According to DFT (r2SCAN), hexagonal GdTiO3 (space group P63/mmc) has a R(589 nm) of 27.03 %, a refractive index at 589 nm of 0.743, a k (589 nm) of 1.017, a refractive index at 193 nm of 2.350 and a k (193 nm) of 0.854.
According to DFT (PBEsol), an isolated sheet of SnSSe (remark: doubtful) has an electron affinity χ of 5.39 eV.
According to DFT (LDA), tetragonal Sc2Rh4Au2B (space group I4/mmm) (remark: doubtful: it includes the strain energy of another functional's geometry) has a formation energy of -0.72 eV/atom.
At the DFT (r2SCAN) level, trigonal Cd5HgSSe5 (space group P3m1) shows an average volume per atom of 28.5 Å³ per atom.
At the HSE06+D3 level, monoclinic C4O2Se4 (space group P21/c) (at 1.5 GPa) shows an average volume per atom of 17.9 Å³ per atom.
At the HSE12s level, monoclinic Ba3Sr3Pb2SbGe3 (space group C2) ((010)-plane biaxial strain: -1%) shows a theoretical E_g of 0.00 eV.
According to HISS, monoclinic Ag7Au (space group C2/m) has a density of electronic states g(E) within roughly 0.2 eV on either side of the Fermi level of 0.200 states/eV per atom.
According to HSEsol, LiO2 (space group Pnnm) has a theoretical E_g of 0.00 eV.
At the vdW-DF3-opt1 level, CsCl-type PbS (at 3 GPa) shows a density of electronic states g(E) within roughly 0.2 eV on either side of the Fermi level of 0.343 states/eV per atom and a ⟨v_F⟩ of 5.204 10⁵ m/s.
At the MACE-MPA-0 (machine-learned potential) level, monoclinic Fe5Ni6Sn (space group C2/m) shows a formation energy of -0.03 eV/atom.
At the rev-vdW-DF2 level, hexagonal BI3 (space group P63/m) (at 4 GPa) shows an average electron effective mass of 0.80 m_0.
At the GFN1-xTB (tight binding) level, rhombohedral TiWS3Se (space group R3m) (remark: doubtful: it relaxed to a cell whose proportions differ from the given one's by over 8%) shows a stiffness matrix element C33 of 88.53 GPa, a stiffness matrix element C44 of 5.34 GPa and a Hill-averaged Poisson ratio of 0.323.
According to DFT (PBEsol), monoclinic AlTa3C4 (space group C2/m) has a density of electronic states g(E) within roughly 0.2 eV on either side of the Fermi level of 0.248 states/eV per atom.
According to hybrid DFT (HSE06), orthorhombic Ba2HfSTe2Se (space group Immm) ((010)-plane biaxial strain: +0.8%) has a theoretical E_g of 0.86 eV.
At the DFT (PBEsol) level, rhombohedral ZnSiO3 (space group R32) ((0001)-plane biaxial strain: -1%) shows an average volume per atom of 8.8 Å³ per atom. In the lab, unstrained ZnSiO3 (C2/c) shows a volume of 11.05 Å³/atom (diffraction).
At the PET-OMat-S+D3(BJ) (machine-learned potential) level, orthorhombic Zr3HfO8 (space group Pmm2) shows an average volume per atom of 11.2 Å³ per atom.
At the DFT (PBEsol) level, Pd5Au (space group P4/mmm) (remark: without LO-TO splitting) shows a maximum zone-center phonon frequency (no LO-TO splitting) of 221 cm-1.
According to PET-OMat-S+D3(BJ) (machine-learned potential), tetragonal Cs2NaVClF5 (space group I4mm) has a lowest zone-centre optic mode frequency (negative when imaginary) of 34.78 cm-1.
According to DFT (PBEsol), tetragonal Mo2P (space group I4/mcm) has a bulk modulus B_0 of 257 GPa.
According to DFT (LDA), rhombohedral CO2 (space group R-3m) (at 1.5 GPa) has an average volume per atom of 11.1 Å³ per atom. In experiments on CO2 (Pa-3) at ambient pressure, the volume is 14.82 Å³/atom (150 K, diffraction).
At the DFT (r2SCAN) level, monoclinic TaVCo2 (space group P21/m) (in the unit cell of TaNbCo2) shows a density of electronic states g(E) within roughly 0.2 eV on either side of the Fermi level of 0.593 states/eV per atom.
According to HSE06+D3, monoclinic Mo3WSe8 (space group Pm) has a ρ_calc of 7.563 g/cm^3 and an average nearest-neighbor distance ⟨d_NN⟩ of 2.507 Å.
At the PBEsol+DMFT level, monoclinic VMo2O8 (space group C2/m) (in the unit cell of TaMo2O8) shows a long-time d-shell moment in the paramagnet (maximum over sites) of 0.836 μ_B, a largest instantaneous d-shell magnetic moment of 1.552 μ_B and a ratio of the quasiparticle effective mass to the band mass of 2.601.
According to r2SCAN+rVV10, monoclinic Mn8Te3Se5 (space group Cm) (in the unit cell of Zn8Te3Se5) has a density of electronic states g(E) within roughly 0.4 eV on either side of the Fermi level of 0.321 states/eV per atom, a spin polarization around the Fermi energy of -17.01 % and a largest local magnetic moment (spin contribution) of 4.407 μ_B.